DFT results

ordered Ga₀.₆Al₀.₄As [I4̄m2], -1.5% strain applied along the [100] axis | r²SCAN | cell volume per atom: 22.6 Å³/atom
VMnAl₂ [P4/mmm], (001) in-plane biaxial strain of -1.5% | SevenNet-0 (machine-learned potential) | cell volume per atom: 13.8 Å³/atom
BaAgSeF [P4/nmm] | GGA-PBEsol | cell volume per atom: 21.4 Å³/atom
InAl₂P₂Sb [Cm] | AM05 | cell volume per atom: 25.0 Å³/atom
Ti₆Fe₇ [R3̄m] | GGA-PBEsol | cell volume per atom: 12.7 Å³/atom
Ga₅N₂PSb₂ [R3m], at 10 GPa | GGA-PBEsol | cell volume per atom: 16.2 Å³/atom
LiTiPtGa [P-43m] | PET-OMAD-S (machine-learned potential) | cell volume per atom: 14.3 Å³/atom
Mn5B2 [C2/c] | HSE12s (remark: doubtful) | cell volume per atom: 13.4 Å³/atom
KSrCO3F [P-6m2], -2% biaxial strain in the (0001) plane | WC | cell volume per atom: 15.4 Å³/atom [measured: unstrained KSrCO3F (P-6m2): volume 16.07 Å³/atom (293 K, diffraction)]
Co₅Cu₃ [R3̄m] | PET-OMat-S (machine-learned potential) | cell volume per atom: 11.2 Å³/atom
TaCu₂ [Cmcm] | GGA-PBEsol | cell volume per atom: 13.6 Å³/atom
ordered Zr₁.₅Ti₀.₅NbGe₂ [Amm2] | PET-MAD-S 1.6 (machine-learned potential) | cell volume per atom: 18.0 Å³/atom
C₁₄H₁₀N₄O₄ [P1̄] | HSE06+D3 | cell volume per atom: 10.5 Å³/atom [measured: volume 10.53 Å³/atom (298 K, diffraction)]
manganese(II) oxide (MnO) [R3̄m], (0001) in-plane biaxial strain of -2.4% | r²SCAN | cell volume per atom: 10.5 Å³/atom [measured: unstrained MnO (Fm-3m): volume 11.02 Å³/atom (diffraction)]
NiNb [Pm3̄m] | GGA-PBEsol | cell volume per atom: 14.1 Å³/atom
C40 titanium disilicide | MS0 | cell volume per atom: 14.1 Å³/atom [measured: TiSi2 (Fddd): volume 14.14 Å³/atom (diffraction)]
Cu2GaTiS4 [I-4] | GGA-PBEsol | cell volume per atom: 18.6 Å³/atom
ordered Fe₃Ga₀.₅In₀.₅ [P4/mmm] | AM05 | cell volume per atom: 12.4 Å³/atom
GaSc₃N₃As [P3m1] | vdW-DF-cx | cell volume per atom: 16.1 Å³/atom
MgHfPd2 [Fm-3m] | BLYP | cell volume per atom: 18.0 Å³/atom
ordered Ge₀.₇₅Sn₀.₂₅S₀.₇₅Te₀.₂₅ [Amm2] | PET-OMAD-S (machine-learned potential) | cell volume per atom: 22.6 Å³/atom
C₄H₉NO₄Se [Pc], at 3 GPa | r²SCAN+D3(BJ) | cell volume per atom: 8.5 Å³/atom
ordered SrHf₀.₅Ti₀.₅O₃ [P4/mmm], at 7.5 GPa | GGA-PBEsol | cell volume per atom: 12.3 Å³/atom
Mo₂ReS₄Se₂ [Cm], (001) in-plane biaxial strain of -1.5% | r²SCAN+D3(BJ) | cell volume per atom: 18.3 Å³/atom
Ge₂Sn₃C₃ [Pm], +0.75% strain applied along the [100] axis | GGA-PBEsol | cell volume per atom: 17.7 Å³/atom
Zn₆SSe₂Te₃ [Pmm2] | GGA-PBEsol | cell volume per atom: 24.5 Å³/atom
NbW₂Pt₂Al₄ [C222] | PET-OMAD-S (machine-learned potential) | cell volume per atom: 15.3 Å³/atom
CsHgTlCl6 [P312] | r²SCAN | cell volume per atom: 35.4 Å³/atom
InGa2BSb4 [P-4m2] | GGA-PBEsol | cell volume per atom: 27.0 Å³/atom
Ag₅Au₂ [I4/mmm], (100) in-plane biaxial strain of -2% | SevenNet-l3i5 (machine-learned potential) | cell volume per atom: 17.8 Å³/atom
Ag₂Cu₂O₃ [I4₁/amd] | SevenNet-l3i5 (machine-learned potential) | cell volume per atom: 13.8 Å³/atom [measured: volume 13.22 Å³/atom (diffraction)]
AuGeSb [F4̄3m], +1% strain applied along the [110] axis | r²SCAN-L | cell volume per atom: 24.0 Å³/atom